[r²SCAN] Ga4AsP3 (space group P-43m), (110) surface: surface energy σ = 0.86 J m⁻²
[HSE] InTe (indium monotelluride) (space group Cmcm): calculated band gap = 0.00 eV [measured: InTe (tetragonal TlSe-type, I4/mcm): band gap = 0.4 eV (77 K, scanning tunnelling spectroscopy)]
[r²SCAN] Ba2ZnSF4 (space group Amm2): bulk elastic modulus = 62 GPa
[r2SCAN+rVV10] Tl2MoO4 (space group C2): volume = 18.6 Å^3/atom [measured: Tl2MoO4 (P-3m1): volume = 19.68 Å³/atom (350 K, diffraction)]
[r²SCAN] Hf2CoBi (space group P4/nmm): bulk elastic modulus = 46 GPa
[r2SCAN+rVV10] Rb2HgSe2 (space group C2/m): volume = 39.6 Å^3/atom
[r²SCAN] Li12PtMo5O24 (space group P1), (01-1) surface: surface energy σ = 0.46 J m⁻²
[r2SCAN+rVV10] HoGeTe3 (space group R-3), (0001) surface plane, against: TiO2 (remark: 4f levels left out): depth of the valence band maximum below the vacuum level in semilocal DFT = 5.80 eV, electron affinity (semilocal DFT) = 4.84 eV
[r2SCAN+U] Al3MoO6 (space group R32), (01-12) surface plane: surface energy σ = 2.18 J m⁻²
[r2SCAN+D4] LiAl2SbTe2 (space group I-4m2): theoretical density = 4.12 g/cm3, decomposition energy (negative if stable) = 18 meV per atom
[r²SCAN] Mo13C10 (space group Imm2), treated as non-magnetic: E_f = -0.03 eV per atom
[r²SCAN] WAlB (space group I41/amd): volume = 11.5 Å^3/atom